Simulation summary

## ScTiRe4 (F-43m)
MS1 results
density of states within about 0.2 eV of the Fermi level: 0.927 states/eV per atom

## HfNb2N (P4/nmm, no. 129)
DFT-r2SCAN results
density of states within about 0.2 eV of the Fermi level: 0.768 states/eV per atom

## VTi2S3Se3 (P3m1)
optB88-vdW results
density of states within about 0.2 eV of the Fermi level: 0.375 states/eV per atom
spin polarisation near the Fermi level: 8.85 %
largest spin moment on one atom: 0.845 μB

## Nb3Ru (Immm)
DFT-PBEsol results
density of states within about 0.2 eV of the Fermi level: 0.613 states/eV per atom
mean Fermi velocity: 5.412 10⁵ m/s

## TaWMo4 (Cmmm, no. 65), -1% (010) biaxial strain
DFT-HSE06 results
density of states within about 0.2 eV of the Fermi level: 0.376 states/eV per atom
energy relative to the unstrained cell: 6.086 meV/atom
mean in-plane stress, positive in tension: -6.210 GPa

## Rh2Pt (Immm, no. 71)
vdW-DF-cx results
density of states within about 0.2 eV of the Fermi level: 1.640 states/eV per atom
mean Fermi velocity: 3.930 10⁵ m/s
Drude plasma energy (mean over directions): 8.751 eV
resistivity times mean free path, ρλ (mean over directions): 3.439 10⁻¹⁶ Ω m²

## BaPdBiO6 (P312, no. 149)
r2SCAN+rVV10 results
density of states within about 0.2 eV of the Fermi level: 0.959 states/eV per atom

## WAl (P4/nmm, no. 129)
LAK results
density of states within about 0.2 eV of the Fermi level: 0.386 states/eV per atom
mean Fermi velocity: 5.004 10⁵ m/s

## LaSc2Ga2 (I4/mmm)
DFT-HSE06 results
density of states within about 0.2 eV of the Fermi level: 0.497 states/eV per atom

## Rh3Cu2In (P4/mmm, no. 123)
DFT (LDA) results
density of states within about 0.2 eV of the Fermi level: 1.278 states/eV per atom
spin polarisation near the Fermi level: -18.58 %
largest spin moment on one atom: 0.554 μB

## CaMg2Pt3 (P4/mmm, no. 123)
WC results
density of states within about 0.2 eV of the Fermi level: 0.312 states/eV per atom

## Ni2AgZn (Fm-3m, no. 225), external pressure of 16 GPa
DFT-PBEsol results
density of states within about 0.2 eV of the Fermi level: 0.324 states/eV per atom

## TiNbWCu (Pmmm, no. 47)
DFT-PBEsol results
density of states within about 0.2 eV of the Fermi level: 0.842 states/eV per atom
mean Fermi velocity: 3.761 10⁵ m/s
shear modulus (Hill average): 70.77 GPa
Young's modulus (Hill average): 189.3 GPa
Drude plasma energy (mean over directions): 5.228 eV
resistivity times mean free path, ρλ (mean over directions): 8.207 10⁻¹⁶ Ω m²

## Nb2C (Pnnm, no. 58)
DFT-HSE06 results
density of states within about 0.2 eV of the Fermi level: 0.264 states/eV per atom

## TaMoRuPt (Ama2, no. 40)
HSEsol+SOC results
density of states within about 0.2 eV of the Fermi level: 0.606 states/eV per atom

## LaW2Si2C (P4/mmm, no. 123)
PBEsol+SOC results
density of states within about 0.2 eV of the Fermi level: 0.427 states/eV per atom

## Ta4Rh3 (P6/mmm, no. 191)
DFT-HSE06 results
density of states within about 0.2 eV of the Fermi level: 0.554 states/eV per atom

## Ti2Rh (I4/mmm, no. 139), +1% biaxial (100) strain at constant perpendicular cell length
DFT (LDA) results
density of states within about 0.2 eV of the Fermi level: 0.535 states/eV per atom
mean Fermi velocity: 3.753 10⁵ m/s

## MgCu2PbTe4 (I-42m, no. 121)
DFT-r2SCAN results
density of states within about 0.2 eV of the Fermi level: 0.197 states/eV per atom

## Sn4HgSeTe4 (R3m)
r2SCAN+rVV10 results
density of states within about 0.2 eV of the Fermi level: 0.211 states/eV per atom

## ZrPt2S2Se4 (P3m1, no. 156), [11-20], [1-100] shear strain component = +1.5%
r2SCAN+rVV10 results
density of states within about 0.2 eV of the Fermi level: 0.103 states/eV per atom
energy relative to the unstrained cell: 0.870 meV/atom
shear stress: 0.857 GPa

## Mg2PtAg (Pmmm, no. 47)
DFT-HSE06 results
density of states within about 0.2 eV of the Fermi level: 0.237 states/eV per atom
mean Fermi velocity: 10.84 10⁵ m/s

## ScPd2Mg2 (P-3m1, no. 164)
SCAN+rVV10 results
density of states within about 0.2 eV of the Fermi level: 0.524 states/eV per atom

## Hf3TaN4 (Pmm2, no. 25)
DFT-HSE06 results
density of states within about 0.2 eV of the Fermi level: 0.271 states/eV per atom

## MoN (P63/mmc, no. 194), +2.4% (11-20) biaxial strain
r2SCAN+SOC results
density of states within about 0.2 eV of the Fermi level: 0.375 states/eV per atom
energy relative to the unstrained cell: 27.15 meV/atom
mean in-plane stress, positive in tension: 17.41 GPa

## MnRuAl (P4/nmm, no. 129)
DFT-PBEsol results
density of states within about 0.2 eV of the Fermi level: 1.063 states/eV per atom
shear modulus (Hill average): 131.4 GPa
Young's modulus (Hill average): 332.9 GPa
elastic constant C11: 385.7 GPa
elastic constant C12: 142.5 GPa
elastic constant C13: 197.0 GPa

## Ta (Im-3m)
DFT (LDA) results
density of states within about 0.2 eV of the Fermi level: 1.298 states/eV per atom
mean Fermi velocity: 6.272 10⁵ m/s
Drude plasma energy (mean over directions): 9.004 eV
resistivity times mean free path, ρλ (mean over directions): 4.171 10⁻¹⁶ Ω m²
lab value: plasma energy 7.2 eV (295 K, Drude fit)

## CrFe4Co (F-43m, no. 216), with the lattice vectors of CrFe4Pd
HSEsol results
density of states within about 0.2 eV of the Fermi level: 0.662 states/eV per atom
spin polarisation near the Fermi level: -57.77 %
largest spin moment on one atom: 3.567 μB

## Ag2ZnGeSeTe3 (Cm, no. 8)
r2SCAN+SOC results
density of states within about 0.2 eV of the Fermi level: 0.053 states/eV per atom

## CaRh2GaSi (I4mm, no. 107), external pressure of 15 GPa
DFT (LDA) results
density of states within about 0.2 eV of the Fermi level: 0.396 states/eV per atom

## VZn (P21/m)
DFT-HSE06 results
density of states within about 0.2 eV of the Fermi level: 0.616 states/eV per atom

## Ti4PdInC2 (P-6m2, no. 187)
DFT-HSE06 results
density of states within about 0.2 eV of the Fermi level: 0.515 states/eV per atom